We ran LDA on Pb$_3$H$_4$Br$_2$ (space group P$\bar{3}$m1, #164) and found that its formation energy is -0.25 eV/atom. We ran PET-OMat-S (machine-learned potential) on BiGaInCoLa (space group P1, #1) and found that its formation energy is -0.34 eV/atom. As measured, ZrSiO4 (I41/amd) has a volume of 10.88 Å³/atom (diffraction). We ran rigid-ion Morse (force field) on zircon (ZrSiO$_4$) and found that its volume is 10.9 Å³/atom. We ran PBEsol on Mn$_5$Ti$_4$Y (space group P4/mmm, #123) and found that its density is 6.579 g/cm³, its mean distance to the nearest neighbour is 2.589 Å, its lattice constant a is 3.014 Å, its lattice constant c is 15.42 Å and its mean distance from the Ti site to its first shell of neighbours is 2.679 Å. We ran MACE-MPA-0 (machine-learned potential) on Ag$_5$Co$_2$Ru$_3$ (space group R$\bar{3}$m, #166) and found that its lowest optical phonon at the zone centre (negative if imaginary) is 48.62 cm⁻¹. When AlCu$_2$Ca (space group P6$_3$/mmc, #194) is calculated with r2SCAN, the formation energy is -0.28 eV/atom. When InBN2 (space group P-3m1) is calculated with PET-OMat-S (machine-learned potential), the formation energy is 0.38 eV/atom. When AlAgY (space group P$\bar{6}$m2, #187) is calculated with PBEsol, the volume is 20.9 Å³/atom. When V$_2$ZrC$_2$ (space group Immm, #71) is calculated with SCAN+rVV10 (remark: doubtful: it includes the strain energy of another functional's geometry), the formation energy is -0.76 eV/atom. We ran HSE06+D3 on C$_2$H$_6$Cd (space group P2$_1$/c, #14) and found that its calculated band gap is 4.84 eV. When PdPtSi$_4$ (space group R$\bar{3}$m, #166) is calculated with HSE06 (remark: doubtful: it includes the strain energy of another functional's geometry), the formation energy is -0.35 eV/atom. When unstrained YSi2 (P6/mmm) is measured, the volume is 17.53 Å³/atom (diffraction). We ran vdW-DF3-opt2 on ThSi2-type YSi$_2$ (space group I4$_1$/amd, #141) (-0.5% (110) biaxial strain) and found that its volume is 18.9 Å³/atom. We ran AM05 on TiO2 (space group I41/amd) and found that its energy relative to the P63/mmc structure is 0.16 meV/atom. We ran PET-OMat-S (machine-learned potential) on SnNbHf$_2$ (space group Cmcm, #63) and found that its shear modulus (Hill average) is 51.17 GPa, its Young's modulus (Hill average) is 134.8 GPa, its Poisson's ratio (Hill average) is 0.317, its longitudinal speed of sound in a polycrystal is 4.099 km/s, its transverse speed of sound in a polycrystal is 2.121 km/s and its elastic Debye temperature is 257.2 K. We ran vdW-DF-C09 on Ga$_6$P$_2$AsSb$_3$ (space group P3m1, #156) and found that its volume is 25.4 Å³/atom. When CsClF$_2$ (space group P6$_3$/mmc, #194) is calculated with PBEsol, the mean electronic relative permittivity is 2.104, the long-wavelength refractive index (mean over directions) is 1.450 and the birefringence (extraordinary less ordinary index) is 0.203.